formula, space group, system, method, remark, theoretical band-gap energy [eV], lab value
CuAl5Se8, F-43m, -, MVS, -, 1.60, -
Lu3AlO6, Cmc21, -, r²SCAN, -, 4.63, -
Au2AlGaSe4, I222, -, r2SCAN0, -, 2.52, -
GaIn2BAs4, No. 121, -, PBEsol0, -, 1.40, -
Al3In3P4As2, No. 156, (0001) in-plane biaxial strain of +3%, DD-r2SCANH, -, 1.80, -
C6H10N22O4, No. 2, at a pressure of 1.5 GPa, r2SCAN+D3(BJ), -, 2.91, -
Pb3Si3N8, No. 174, (0001) in-plane biaxial strain of +1.6%, PBEsol0, -, 1.75, -
C18H12Br4, No. 2, at a pressure of 8 GPa, DSH, "doubtful: the k-mesh, or the interpolation on it, may be too coarse", 1.97, -
Al3BNAs3, No. 8, -, HSE06, -, 0.00, -
Al2In3N2P3, No. 160, -, LAK, -, 0.00, -
Ni2MgO3, No. 15, -, PBEsol+DMFT, not the ground state, 4.72, -
Ca3GeO, No. 74, [100] axis strained uniaxially by +1%, HSE03, -, 0.45, "unstrained Ca3GeO (Imma): band gap 0.8 eV (powder, diffuse reflectance)"